## YSc7N8 (space group P2/m)
PET-OMat-S (machine-learned potential) results
E_f: -1.92 eV atom⁻¹

## hexagonal close-packed Zr
GGA-PBE results
average volume per atom: 23.4 Å³/atom
measured: volume = 23.28 Å³/atom (diffraction)